At the PBE level, Ge replacing N (GeN) (site 3 of 6) in InGa3Al2N6 in P3m1 (1 out of 18) shows an a-axis length of 3.250 Å, a c lattice constant of 16.41 Å, a mean dopant–neighbour distance over the 4 closest atoms of 2.427 Å and a relative change in mean atomic volume of 3.790 %. At the PBE+D3(BJ) level, 3R-molybdenum diselenide in R3m shows a theoretical band-gap energy of 0.73 eV. Experimentally, MoSe2 (3-layer polytype, R3m) has an optical gap of 1.51 eV (nanostructure, 2 layers, photoluminescence).